Calculated properties

When Ni (Fm-3m) is measured, the ordered moment is 0.6 μB (for Ni, reduced to saturation at 0 K) and the saturation magnetisation is 0.61 T (fcc, 290 K). Within r2SCAN meta-GGA, gamma-Ni is found to have a maximum magnetic moment on an individual atom of 0.81 μB, a volume magnetization μ0M of 0.82 T, a Fermi-level spin polarization magnitude of 76 % and an energy change from FM to the most stable non-FM ordering of 92 meV per magnetic atom.
Within r2SCAN meta-GGA, Ni8Pt (I4/mmm) is found to have a maximum magnetic moment on an individual atom of 0.87 μB, a volume magnetization μ0M of 0.76 T, a Fermi-level spin polarization magnitude of 76 % and an energy change from FM to the most stable non-FM ordering of 65 meV per magnetic atom.
Within r2SCAN meta-GGA, ThCoNiGa2 (P4/nmm) is found to have a maximum magnetic moment on an individual atom of 1.07 μB, a volume magnetization μ0M of 0.00 T, a Fermi-level spin polarization magnitude of 0.00 % and an energy change from FM to the most stable non-FM ordering of -44 meV per magnetic atom.
Nb2Co12P7 (P-6) was studied in r2SCAN meta-GGA, where its maximum magnetic moment on an individual atom equals 1.26 μB, its volume magnetization μ0M equals 0.49 T, its Fermi-level spin polarization magnitude equals 3 % and its energy change from FM to the most stable non-FM ordering equals 26 meV per magnetic atom.
Within r2SCAN+U, LuW15O48 (P1) (remark: the magnetic order is undecided) is found to have a maximum magnetic moment on an individual atom of 0.73 μB, a volume magnetization μ0M of 0.03 T, a Fermi-level spin polarization magnitude of 15 % and an energy change from FM to the most stable non-FM ordering of 0.0 meV per magnetic atom.
Within r2SCAN meta-GGA, FeRu2Bi (Fm-3m) is found to have a maximum magnetic moment on an individual atom of 3.42 μB, a volume magnetization μ0M of 0.89 T, a Fermi-level spin polarization magnitude of 18 % and an energy change from FM to the most stable non-FM ordering of 143 meV per magnetic atom.
Within r2SCAN meta-GGA, Fe15Cu5Al9 (Cmmm) is found to have a maximum magnetic moment on an individual atom of 2.84 μB, a volume magnetization μ0M of 0.91 T and a Fermi-level spin polarization magnitude of 20 %.
TiNiRh2 (P63/mmc) was studied in r2SCAN meta-GGA (remark: the magnetic order is undecided), where its maximum magnetic moment on an individual atom equals 0.45 μB, its volume magnetization μ0M equals 0.00 T, its Fermi-level spin polarization magnitude equals 0.00 % and its energy change from FM to the most stable non-FM ordering equals -1 meV per magnetic atom.
NiAl2GeO6 (P-3m1) was studied in r2SCAN+U, where its maximum magnetic moment on an individual atom equals 1.69 μB, its volume magnetization μ0M equals 0.00 T and its energy change from FM to the most stable non-FM ordering equals -3 meV per magnetic atom.
Cs3Ti12Al2Sb6 (C2/m) was studied in r2SCAN+rVV10, where its maximum magnetic moment on an individual atom equals 0.63 μB, its volume magnetization μ0M equals 0.00 T, its Fermi-level spin polarization magnitude equals 0.00 % and its energy change from FM to the most stable non-FM ordering equals -5 meV per magnetic atom.
Nb8Fe9Al7 (R-3m) was studied in r2SCAN meta-GGA, where its maximum magnetic moment on an individual atom equals 2.45 μB, its volume magnetization μ0M equals 0.00 T, its Fermi-level spin polarization magnitude equals 0.00 % and its energy change from FM to the most stable non-FM ordering equals -58.2 meV per magnetic atom.
Within r2SCAN+U, LiNi2TiSi2O8 (Pc) is found to have a maximum magnetic moment on an individual atom of 1.72 μB, a volume magnetization μ0M of 0.00 T and an energy change from FM to the most stable non-FM ordering of -9.4 meV per magnetic atom.
Within r2SCAN+D4, Li4Ge(C6H4O2N)(C6H4O3N)3·4H2O (P1) (remark: the magnetic order is undecided) is found to have a maximum magnetic moment on an individual atom of 0.22 μB and a volume magnetization μ0M of 0.03 T.
When EuO (Fm-3m) is measured, the ordered moment is 6.9 μB (rock salt, for Eu) and the saturation magnetisation is 2.41 T (extrapolated to 0 K). Within r2SCAN meta-GGA, rock-salt EuO is found to have a maximum magnetic moment on an individual atom of 6.65 μB, a volume magnetization μ0M of 2.53 T, a Fermi-level spin polarization magnitude of 84 % and an energy change from FM to the most stable non-FM ordering of 43 meV per magnetic atom.
Ti3Tc3Co (Cmcm) was studied in r2SCAN meta-GGA, where its maximum magnetic moment on an individual atom equals 1.21 μB, its volume magnetization μ0M equals 0.00 T, its Fermi-level spin polarization magnitude equals 0.00 % and its energy change from FM to the most stable non-FM ordering equals -13 meV per magnetic atom.
Lu2MnMo2O12 (Pbcn) was studied in r2SCAN meta-GGA (remark: the magnetic order is undecided), where its maximum magnetic moment on an individual atom equals 0.74 μB, its volume magnetization μ0M equals 0.04 T and its energy change from FM to the most stable non-FM ordering equals 0.0 meV per magnetic atom.